Formula & Symmetry & System & experimental value & Functional & Remark & Result \\
\hline
monoclinic SnSi6 & #12 & neutral vacancy on the Si sublattice (site 5 of 6), 42-atom supercell & - & DFT-HSE06 & - & calculated HOMO-LUMO gap 0.000 eV \\
monoclinic BiAuBaSe3 & #11 & (010) slab, 8.5 Å thin film & - & DFT-r2SCAN & doubtful: the cells may differ in a second way, such as a distortion that only some of them made, so their differences needn't come from the stated change & ionization potential (IP) 5.81 eV \\
SrSb2 & P21/m & - & a = 4.887, b = 4.28, c = 9.177 Å (experimental cell quoted from ICSD entry 52307, on the paper's own axes) & DFT-PBEsol & - & unit-cell edge length a 4.833 angstrom; b-axis length 4.309 angstrom; length of lattice vector c 8.967 angstrom; calculated density 6.044 g/cc; average nearest-neighbor distance 3.077 angstrom; ∠(a, c) of the conventional cell 103.0 ° \\
monoclinic Ti6C3N2 & #12 & substitutional Cl impurity at the C site (site 1 of 2), site fraction 1/9 & - & DFT-PBEsol & - & average DOS within approximately ±0.4 eV of the Fermi level 0.366 states/eV per atom \\
SrMoO4 & P21/c & (001) surface, 3.5 Å film & - & PET-OMAD-S (machine-learned potential) & - & surface formation energy 0.34 J/m2 \\
Cu9ZnGa2 & P4/mmm & neutral Cu vacancy (site 2 of 4), 48-atom cell & - & DFT-HSE06 & - & average DOS within approximately ±0.4 eV of the Fermi level 0.226 states/eV per atom \\
tetragonal ordered GaAs0.75Sb0.25 & #121 & neutral Ga-on-As antisite defect (site 1 of 2), 40-atom supercell & - & DFT-r2SCAN & - & average outward displacement of the defect's nearest neighbors -0.019 angstrom; maximum host-atom displacement 0.089 angstrom \\
trigonal TaVC2 & #143 & neutral vacancy on the vanadium sublattice (6-fold site), 36-atom cell, chemical potentials of the pure elements & - & DFT-HSE06 & doubtful: it includes the strain energy of another functional's geometry & energy of formation 5.88 eV \\